Relaxed structures from a DFT study of interstitial Ag in Cu2O (Pn-3m)

They can include metastable forms and reference structures, such as a clean host or a free molecule. Learned potentials proposed many of the starting structures, and made any amorphous part.

A periodic cell (AgCu36O18, charge -1), relaxed in DD-RSH-CAM:
55
Lattice="0 -4.2466 -8.4931 -8.4931 0 4.2466 -4.2466 8.4931 0" pbc="T T T"
O -3.174 1.13 -7.542
Cu -6.275 4.227 -6.468
Cu -4.239 2.127 -6.444
Cu -4.261 -2.157 -6.308
Cu -2.244 0.119 -6.336
O -5.323 3.094 -5.337
O -5.338 -1.08 -5.241
O -1.31 -0.857 -5.104
Cu -7.784 3.7 -4.526
Cu -10.546 2.096 -4.414
Cu -8.506 -4.118 -4.166
Cu -4.255 -0.034 -4.205
Cu -8.646 0.166 -4.246
Cu -6.218 1.883 -4.235
Cu -2.187 2.105 -4.207
Cu -4.33 4.204 -4.245
Ag -9.893 4.902 -4.2
Cu -2.241 -2.114 -4.135
Cu -6.857 -1.458 -3.976
O -7.455 5.163 -3.168
O -3.199 1.021 -3.131
O -7.465 1.062 -3.114
O -7.734 -2.981 -2.919
Cu -4.205 6.398 -2.16
Cu -2.093 0.001 -2.084
Cu -4.235 2.087 -2.086
Cu -8.58 2.16 -2.132
Cu -6.347 4.176 -2.115
Cu -8.513 6.295 -2.128
Cu -6.394 0.062 -1.979
Cu -8.77 -1.924 -1.902
Cu -10.923 4.341 -1.881
O -9.703 3.172 -1.071
O -5.186 7.5 -1.072
O -5.26 -1.054 -1.039
O -5.279 3.145 -1.04
Cu -8.48 4.138 -0.114
Cu -6.239 6.329 -0.135
Cu -4.185 0.012 0.006
Cu -6.352 2.106 0.027
Cu -2.127 2.185 -0.013
Cu -4.219 4.249 -0.038
Cu -10.616 6.366 -0.026
Cu -8.577 0.107 0.097
O -7.233 5.114 0.813
O -11.725 5.295 0.995
O -7.399 1.064 1.107
O -3.145 1.103 1.066
Cu -6.26 -0.203 1.889
Cu -8.313 6.133 1.865
Cu -10.644 4.25 2.049
Cu -6.269 4.16 2.046
Cu -8.459 2.149 2.159
O -9.375 7.16 2.893
O -9.574 3.242 3.146
